Calculated properties

r2SCAN+rVV10 run on 3R-tantalum diselenide finished: density of states within about 0.2 eV of the Fermi level = 0.752 states/eV per atom, mean Fermi velocity = 2.759 10⁵ m/s
revTPSS run on rocksalt yttrium arsenide (space group Fm-3m) finished: bulk modulus = 79 GPa
PBE+D3 run on AgCuIn intermetallic (space group Cm), +2% (001) biaxial strain finished: density of states within about 0.4 eV of the Fermi level = 0.238 states/eV per atom
DFT-PBE run on NiPd3Ge4 (space group Pm), +2.4% biaxial strain in the (001) plane finished: density of states within about 0.2 eV of the Fermi level = 0.273 states/eV per atom, energy relative to the unstrained cell = 8.554 meV/atom, mean in-plane stress, positive in tension = 3.460 GPa
DFT-PBE run on titanium zinc tin nitride Ti4ZnSnN2 (space group P-6m2), +1% (0001) biaxial strain finished: density of states within about 0.2 eV of the Fermi level = 0.569 states/eV per atom
DFT-PBEsol run on trirutile magnesium tantalate, uniaxial strain ε = -0.8% along [001] finished: lattice constant a = 4.739 Å, lattice constant c = 9.108 Å, density = 7.828 g/cm³, mean distance to the nearest neighbour = 1.987 Å, shortest distance from Mg to its first shell of neighbours = 2.077 Å, longest distance from Mg to its first shell of neighbours = 2.094 Å; vs experimental value: unstrained MgTa2O6 (P42/mnm): a = 4.719, c = 9.213 Å (polycrystal, X-ray diffraction)
SevenNet-l3i5+D3(BJ) (machine-learned potential) run on cerium copper tin hydride CeCuSnH (space group P-3m1) finished: elastic constant C44 = 45.00 GPa, Poisson's ratio (Hill average) = 0.333, longitudinal speed of sound in a polycrystal = 4.051 km/s, transverse speed of sound in a polycrystal = 2.027 km/s, elastic Debye temperature = 261.6 K
DFT-PBEsol run on CSiO4 (space group I4_1md) finished: density = 3.031 g/cm³, mean distance to the nearest neighbour = 1.416 Å, lattice constant a = 5.502 Å, lattice constant c = 7.536 Å, mean distance from the C site to its 6 nearest neighbours = 2.081 Å
DFT-PBEsol run on magnesium cadmium zinc oxide Mg2CdZnO4 (space group Pm), (001)-plane biaxial strain: +2%, cell clamped out of plane finished: energy relative to the unstrained cell = 7.516 meV/atom, mean in-plane stress, positive in tension = 4.785 GPa
DFT-PBE run on calcium manganese aluminum germanide Ca5MnAl4Ge5 (space group P3m1) finished: largest spin moment on one atom = 3.550 μB
DFT-PBE run on Pb2HfTiO6 (space group Pmm2), -0.8% biaxial strain in the (001) plane finished: longest distance from Pb to its first shell of neighbours = 2.905 Å, strain normal to the (001) plane = 1.685 %
DFT-PBEsol run on Fe2CoAu intermetallic (space group P4/mmm), (110)-plane biaxial strain: -4.5%, cell clamped out of plane finished: net moment = 1.7 μB/atom